First-principles data

EAM (force field) gives Zr3Ag3Cu2 in P-62m (remark: doubtful: it relaxed to a cell whose proportions differ from the given one's by over 8%) an average volume per atom of 18 Å³/atom. DFT (PBEsol) gives Ba2CuAuO4 in P4/mmm a calculated band gap of 0.0 eV. r2SCAN meta-GGA gives Rb2NaInCl4 in P2/m a m_e* of 0.70 m0. PBEsol+DMFT predicts that MnRh2Ga in Fm-3m (uniaxial [001] strain of -0.75%) has a calculated band gap of 0.0 eV. PET-MAD-S 1.6 (machine-learned potential) gives TiRh2Zn in P4/mmm an average volume per atom of 14 Å³/atom. DFT (PBEsol) predicts that Heusler MnCo2Si in Fm-3m (+0.5% biaxial strain in the (001) plane) has a total magnetic moment per atom of 1.2 Bohr magnetons per atom. Experiment gives unstrained MnCo2Si (Fm-3m) a saturation moment per atom of 1.27 μB (ground state). r2SCAN+D3(BJ) predicts that CdGa2GeO6 in P-3m1 has a formation enthalpy of -1.7 eV/atom. r2SCAN meta-GGA predicts that Hf2TaC3 in I4/mmm has a mass per unit volume of 13.28 g/cm3, an average nearest-neighbor distance of 2.254 Å, an a-axis length of 3.238 Å, a unit-cell parameter c of 13.69 Å and an average Ta-site bond length (6 nearest neighbors) of 2.271 Å. DFT (PBEsol) predicts that CsH2N in Cm (ε_biax = -1% in the (100) plane) has a lowest optical-branch frequency at the BZ center (negative for an imaginary mode) of 66.14 cm⁻¹, an average high-frequency dielectric constant of 2.967 and a n_∞ (orientational average) of 1.723. HSE06 hybrid DFT gives Li2B in R-3m (on the lattice of Mg2B) a density of states N(E) averaged over approximately E_F ± 0.2 eV of 0.236 states/eV per atom. HSE06 hybrid DFT predicts that Nb2Pd in Fmmm (ε_biax = -0.5% in the (100) plane) (remark: doubtful: differences from other cells or methods may come from unequal k-meshes, smearings or other settings; without LO-TO splitting) has a highest Γ-point phonon frequency of 237 cm⁻¹. B1WC predicts that rutile-type silicon(IV) oxide (uniaxial [100] strain of -2%) has a calculated minimum direct energy gap of 7.452 eV. Experiment gives unstrained SiO2 (P42/mnm) an optical gap of 8.75 eV (single crystal, 290 K, optical absorption threshold). PBEsol+DMFT gives YCoSi in P4/nmm a largest long-lived d-shell local moment in the paramagnetic state of 0.232 μ_B, a largest instantaneous d-electron local moment of 1.393 μ_B and a ratio of the quasiparticle effective mass to the band mass of 1.201. r2SCAN+D3(BJ)-ATM gives In2Al3GaP6 in P1 a calculated band gap of 1.9 eV. HSE06 hybrid DFT gives Mg2PtPd in P4/mmm a calculated band gap of 0.0 eV. DFT (PBEsol) gives Ca2N2S in C2/c (remark: without LO-TO splitting) a highest Γ-point phonon frequency of 1577 cm⁻¹.